Simulation summary

Formula & Symmetry & System & Method & Result & lab value \\
\hline
Y$_2$GeTiO$_6$ & R32 & - & PBEsol & density 4.697 g/cm³; mean nearest-neighbour distance 1.984 Å; a-axis length 5.704 Å; unit-cell parameter c 14.85 Å; mean bond length between the Ge site and its 3 nearest neighbours 2.079 Å & - \\
Ru$_3$PtPdSi$_5$ & P4mm & - & PBE & density 9.229 g/cm³; mean nearest-neighbour distance 2.569 Å; a-axis length 2.966 Å; unit-cell parameter c 15.24 Å; mean bond length between the Pd site and its 14 nearest neighbours 2.828 Å & - \\
Pt6PdSi2 & P-62m & - & PBEsol & density 16.46 g/cm³; mean nearest-neighbour distance 2.486 Å; a-axis length 6.630 Å; unit-cell parameter c 3.533 Å; mean bond length between the Pd site and its 9 nearest neighbours 2.623 Å & - \\
AuAg$_7$InPb & Pm & - & PBEsol & density 11.37 g/cm³; mean nearest-neighbour distance 2.854 Å; a-axis length 5.104 Å; cell length b 3.116 Å; unit-cell parameter c 11.78 Å; ∠(a, c) of the conventional cell 96.67 deg & - \\
BaTaAu$_4$Al$_4$ & P4mm & - & PBE & density 9.962 g/cm³; mean nearest-neighbour distance 2.665 Å; a-axis length 4.326 Å; unit-cell parameter c 10.81 Å; mean bond length between the Ta site and its 16 nearest neighbours 3.277 Å & - \\
Hf2S2TeSe & P3m1 & - & PBE+D3(BJ) & density 7.230 g/cm³; mean nearest-neighbour distance 2.617 Å; a-axis length 3.693 Å; unit-cell parameter c 24.40 Å; mean bond length between the Hf site and its 6 nearest neighbours 2.657 Å & - \\
KMgP & P4/nmm & - & r2SCAN & density 2.101 g/cm³; mean nearest-neighbour distance 2.885 Å; a-axis length 4.442 Å; unit-cell parameter c 7.562 Å; mean bond length between the P site and its 4 nearest neighbours 2.623 Å & a = 4.446, c = 7.544 Å \\
MgCd$_4$S$_4$Se & I-4m2 & - & LDA & density 4.723 g/cm³; mean nearest-neighbour distance 2.481 Å; a-axis length 4.090 Å; unit-cell parameter c 28.62 Å; mean bond length between the Mg site and its 4 nearest neighbours 2.421 Å & - \\
Al$_3$GaO$_6$ & R-3 & R-3 atomic arrangement with 50% mixed pairs & PBEsol & density 4.618 g/cm³; mean nearest-neighbour distance 1.871 Å; a-axis length 4.835 Å; unit-cell parameter c 26.28 Å & - \\
PbZnSSe & P4/mmm & - & r2SCAN & density 6.895 g/cm³; mean nearest-neighbour distance 2.820 Å; a-axis length 3.988 Å; unit-cell parameter c 5.810 Å; mean bond length between the Zn site and its 6 nearest neighbours 2.848 Å & - \\
BAl$_7$N$_8$ & Pm & - & PBEsol & density 3.279 g/cm³; mean nearest-neighbour distance 1.808 Å; a-axis length 7.173 Å; cell length b 3.052 Å; unit-cell parameter c 7.233 Å; ∠(a, c) of the conventional cell 94.44 deg & - \\
rock-salt AgBr & Fm-3m & - & PBEsol & density 6.830 g/cm³; mean nearest-neighbour distance 2.837 Å; a-axis length 5.673 Å; mean bond length between the Ag site and its 6 nearest neighbours 2.837 Å & density 6.473 g/cm³ (rock-salt), a = 5.774 Å (fcc) \\
HfTaSe$_4$ & C2/m & - & PBE+D3(BJ) & density 8.334 g/cm³; mean nearest-neighbour distance 2.614 Å; a-axis length 13.65 Å; cell length b 3.561 Å; unit-cell parameter c 6.200 Å; ∠(a, c) of the conventional cell 116.8 deg & - \\
Fe$_2$CoPt$_2$Cu$_3$ & Pmm2 & - & PBEsol & density 12.67 g/cm³; mean nearest-neighbour distance 2.482 Å; a-axis length 3.534 Å; cell length b 3.822 Å; unit-cell parameter c 7.289 Å; mean bond length between the Cu site and its 12 nearest neighbours 2.584 Å & - \\
Ge$_2$Sn & I-4m2 & - & PBE & density 5.242 g/cm³; mean nearest-neighbour distance 2.607 Å; a-axis length 4.284 Å; unit-cell parameter c 18.23 Å; mean bond length between the Sn site and its 4 nearest neighbours 2.664 Å & - \\
Sc2O3 & P-421c & - & PBEsol & density 3.231 g/cm³; mean nearest-neighbour distance 1.996 Å; a-axis length 7.173 Å; unit-cell parameter c 5.509 Å; mean bond length between the Sc site and its 5 nearest neighbours 2.060 Å & Sc2O3 (Ia-3): density 3.864 g/cm³ (powder, given as specific gravity) \\